Computed values

Formula  Symmetry  Case  experimental value  Theory  Remark  Result
SnSi$_2$Ge$_3$  Cm  -  -  r²SCAN  -  theoretical maximum bandgap in the neighbourhood of the Fermi energy 0.494 eV; theoretical HOMO-LUMO gap 0.494 eV
Cd$_3$ZnO$_4$  Pmmm  -  -  GGA-PBE  doubtful: it includes the strain energy of another functional's geometry  ΔH$_f$ -1.01 eV atom⁻¹
cristobalite-like germanium(IV) selenide  I$\bar{4}$2d  (110)-oriented surface, 10.2-Å-thick slab  bulk GeSe2 (P21/c): band gap = 2.74 eV (at an unstated temperature)  HSE06@PBE  -  theoretical energy band gap 2.31 eV
Sc$_2$Ga$_2$SiO$_8$  C2/m  -  -  SevenNet-0 (machine-learned potential)  -  Voigt–Reuss–Hill shear modulus 54.55 GPa; Hill-averaged Young's modulus 145.9 GPa; Poisson's ratio ν$_H$ in the Hill approximation 0.337; polycrystalline longitudinal sound velocity 7.035 km s⁻¹; S-wave velocity of the polycrystalline material 3.488 km s⁻¹; θ$_D$ from elastic constants 524.4 K